{"compound": "BiAlO2S", "space_group": "No. 99", "method": "BEEF-vdW", "remark": "without LO-TO splitting", "highest phonon wavenumber at q = 0 (without LO–TO splitting) [cm⁻¹]": 544}
{"compound": "Cd2Si2As3N", "space_group": "C2", "method": "hybrid DFT (HSE06)", "effective mass of electrons [m0]": 0.14}
{"compound": "lithium niobium osmium silicide (LiNbOsSi)", "space_group": "No. 216", "method": "mBEEF", "formation enthalpy [eV atom⁻¹]": -0.52}
{"compound": "SrCaPt2Al intermetallic", "space_group": "No. 44", "method": "DFT (PBEsol)", "formation enthalpy [eV atom⁻¹]": -0.89}
{"compound": "ordered RbAl0.25Ga0.75Si0.5Ge0.5", "space_group": "No. 44", "system": "uniaxial strain ε = +2.4% along [001]", "method": "r2SCAN+SOC", "theoretical band gap [eV]": 0.25}
{"compound": "palladium gallium germanide (Pd2Ga2Ge)", "space_group": "No. 164", "method": "DFT (PBEsol)", "lowest ω_opt(Γ) (< 0 if imaginary) [cm⁻¹]": 89.39, "basal-plane resistivity due to electron-phonon scattering at 300 K [μΩ·cm]": 14.89, "ρph(300 K) along c [μΩ·cm]": 31.93, "λep": 0.428, "electron mean free path at 300 K [nm]": 8.318}
{"compound": "IrRhPt10 intermetallic", "space_group": "No. 139", "system": "at 4.5 GPa", "method": "SG4", "mean atomic volume [Å³ per atom]": 14.6}
{"compound": "In3NAs2", "space_group": "Imm2", "method": "HISS", "theoretical band gap [eV]": 0.00}
{"compound": "zinc-blende CuI", "method": "SOGGA", "mean atomic volume [Å³ per atom]": 25.8, "measured": "volume = 29.08 Å³/atom (diffraction)"}
{"compound": "Mo2RhAl9", "space_group": "P312", "method": "DFT (r2SCAN)", "bulk resistivity at room temperature [μΩ·cm]": 45.1}
{"compound": "RuSbTe", "space_group": "P21/c", "system": "on the lattice of RuAsTe", "method": "hybrid DFT (HSE06)", "theoretical min. direct gap [eV]": 1.693, "measured": "unstrained RuSbTe (P21/c): band gap = 0.5 eV"}
{"compound": "AgIn3As2Se2", "space_group": "P-4m2", "method": "hybrid DFT (HSE06)", "formation enthalpy [eV atom⁻¹]": -0.45}
{"compound": "CoCuAl2 intermetallic", "space_group": "No. 123", "method": "DFT (PBEsol)", "mean atomic volume [Å³ per atom]": 12.0}
{"compound": "ZrTaSn", "space_group": "P4/nmm", "method": "PET-MAD-S 1.6 (machine-learned potential)", "remark": "without LO-TO splitting", "highest phonon wavenumber at q = 0 (without LO–TO splitting) [cm⁻¹]": 210}
{"compound": "HfZrIr2As2", "space_group": "P-4m2", "method": "PBEsol+U", "lowest ω_opt(Γ) (< 0 if imaginary) [cm⁻¹]": 105.7}
{"compound": "Y2Ge2O7", "space_group": "No. 12", "system": "(001) biaxial strain, ε = -1%", "method": "GW (G0W0@r2SCAN)", "theoretical band gap [eV]": 6.55}